formula  symmetry  case  functional  remark  result  observed
In3BiSe2Te4  #44  -  revPBE  -  cell volume per atom 31.8 Å3/atom  -
BiCs3  #225  at p = 2 GPa  SevenNet-l3i5 (machine-learned potential)  -  cell volume per atom 45.7 Å3/atom  -
Ge2Sn  P3m1  -0.75% biaxial strain in the (0001) plane  GGA-PBE  doubtful  total energy per atom referenced to zero strain 1.168 meV/atom  -
Mn2Ir3Pt3B2  P4mm  -  r²SCAN  -  total magnetic moment per atom 1.02 μ_B/atom  -
Co2SiO4  #227  biaxial ε∥ = +1.5%, (001) plane  rigid-ion Morse (force field)  -  total energy per atom referenced to zero strain 3.715 meV/atom; average in-plane stress (σxx + σyy)/2 (tensile > 0) 3.963 GPa  -
anhydrite (CaSO4)  Cmcm  -2.4% biaxial strain in the (001) plane  AM05  -  hole effective mass (harmonic mean over directions) 3.151 mₑ  -
GaAlO3  R3c  -  HSE06@PBE  -  calculated band gap 5.31 eV  GaAlO3 (alloy, R-3c): band gap = 6.45 eV (film, XPS energy-loss onset)
SiGe  #51  +2.4% [001] uniaxial strain  GGA-PBE  -  cell volume per atom 22.2 Å3/atom  -